Calculated properties

r2SCAN+rVV10 run on KCrO2F3 (space group Pmm2) finished: atomic volume = 16 A^3/atom
DFT (r2SCAN) run on KCoN (space group P63/mmc) finished: atomic volume = 26 A^3/atom
DFT (r2SCAN) run on strontium carbonate (SrCO3) (space group P21/m) finished: atomic volume = 13 A^3/atom; vs experimental value: SrCO3 (Pnma): volume = 12.95 Å³/atom (diffraction)
hybrid DFT (HSE06) run on Ba2MgTeO6 (space group Fm-3m) finished: atomic volume = 13 A^3/atom
r2SCAN+rVV10 run on GdCu2Si2 (space group I4/mmm) finished: atomic volume = 16 A^3/atom; vs experimental value: volume = 15.37 Å³/atom (diffraction)
r2SCAN+rVV10 run on NaBa2Cd2Bi4 (space group Cmce) finished: atomic volume = 32 A^3/atom
DFT (PBE) run on CdIBr (space group R-3) finished: atomic volume = 51 A^3/atom
DFT (r2SCAN) run on Pd4SbTe7 (space group P3m1) finished: atomic volume = 25 A^3/atom
DFT (PBE) run on ReMnB4 (space group P-6m2) finished: atomic volume = 8 A^3/atom
DFT (PBE) run on Li2RaTe2 (space group I4/mmm) finished: atomic volume = 30 A^3/atom
DFT (r2SCAN) run on zinc-blende calcium telluride finished: atomic volume = 44 A^3/atom; vs experimental value: CaTe (Fm-3m): volume = 31.93 Å³/atom (diffraction)
DFT (r2SCAN) run on ThV2O7 (space group I4/mmm) finished: atomic volume = 12 A^3/atom; vs experimental value: ThV2O7 (Pna21): volume = 14.23 Å³/atom (293 K, diffraction)